DFT results

3C-Ag by r2SCAN -> electrical resistivity at 300 K 1.8 micro-ohm cm; vs observed: resistivity = 1.59 μΩ cm (DC)
wurtzite ZnO, +1% biaxial strain parallel to (0001) by MACE-MPA-0 (machine-learned potential) -> strain energy per atom 1.618 meV per atom, half-trace of the in-plane stress tensor (compression negative) 2.064 GPa
cubic CsCaBr3 by r2SCAN -> mass density 3.676 g/cm^3, mean nearest-neighbour distance 3.093 Å, unit-cell edge length a 5.712 Å, mean distance between the calcium site and the 6 closest atoms 2.856 Å; vs observed: a = 5.69 Å; CsCaBr3 (Pm-3m): density = 3.72 g/cm³ (Eu2+-doped)
tetragonal TiIrCoAl (space group No. 99) by LDA (VWN) -> average DOS within approximately ±0.2 eV of the Fermi level 0.875 states/eV per atom, Fermi-surface average of v_F 2.385 10⁵ m/s, maximum local spin moment 0.000 Bohr magnetons
rock-salt HfN (space group Fm-3m), +2.4% biaxial strain in the (110) plane, other dimensions held by PBEsol -> mean nearest-neighbour distance 2.278 Å, shortest bond length from Hf to its first coordination sphere 2.278 Å, first-shell Hf bond distance (max.) 2.305 Å
low quartz (SiO2) by GW (G₀W₀@PBEsol) -> calculated bandgap energy 8.83 eV; vs observed: band gap = 9.0 eV (quartz, approximate)
rhombohedral TaWMoC2 (space group No. 160) by PET-OMat-S (machine-learned potential) -> bulk modulus K 280 GPa
B1 CdS by r2SCAN+D4 -> calculated minimum vertical band gap 2.418 eV; vs observed: CdS (P63mc): band gap = 2.5 eV
cubic NbRuSi (space group No. 216) by PBEsol -> stiffness matrix element C44 67.17 GPa, Poisson's ratio (Voigt–Reuss–Hill average) 0.373, longitudinal wave velocity of the polycrystalline aggregate 6.089 km s⁻¹, polycrystalline shear wave velocity 2.740 km s⁻¹, Θ_D (elastic) 359.8 K
trigonal AgNi (space group No. 164), at the lattice parameters of RuNi by PBEsol -> average DOS within approximately ±0.2 eV of the Fermi level 0.940 states/eV per atom, Fermi-surface average of v_F 2.790 10⁵ m/s, spin polarization around the Fermi energy -58.45 %, maximum local spin moment 0.475 Bohr magnetons
hexagonal close-packed Y by PBEsol -> bulk modulus K 42 GPa; vs observed: bulk modulus = 40.7 GPa
delta-NbH2, uniaxial strain ε = +2.4% along [001] by r2SCAN -> lowest zone-center optical phonon frequency (negative if imaginary) 1036 cm^-1, basal-plane ρ_e-ph at 300 K 14.98 micro-ohm cm, c-axis electron-phonon resistivity at 300 K 12.67 micro-ohm cm, λ_ep 0.475, electronic mean free path at T = 300 K 6.265 nm